HoOCl in R3̄m
functional: HSE06
remark: 4f levels left out
computed band gap Eg: 5.86 eV

P-Cu₂WS₄
functional: HSE06
computed band gap Eg: 2.17 eV
measured: Cu2WS4 (I-42m): optical gap = 2.1 eV (roughly, at an unstated temperature, by diffuse reflectance, on a powder)